Computed values

| Crystal | Space group | Theory | Near-Fermi-level density of states (DOS, window half-width ≈ 0.2 eV) [states/eV per atom] | Maximum atom-resolved spin moment [μ_B] | Largest absolute orbital contribution to an atom's magnetic moment [μ_B] | experimental value |
|---|---|---|---|---|---|---|
| GdCu2Si2 | #139 | PBEsol+SOC | 0.268 | 6.748 | 0.042 | ordered moment 7.2 μB (polycrystal, for Gd, 2 K, neutron powder diffraction) |